{"formula": "AgCd", "sg": "P-6m2, #187", "xc": "r2SCAN meta-GGA", "mean atomic volume [Å³ per atom]": 18.9, "observed": "AgCd (Pm-3m): volume 18.46 Å³/atom (diffraction)"}
{"formula": "AuSn2", "sg": "Fm-3m, #225", "case": "cell parameters taken from AuGa2", "xc": "PW91+SOC", "density of states within about 0.2 eV of the Fermi energy [states/eV per atom]": 0.465}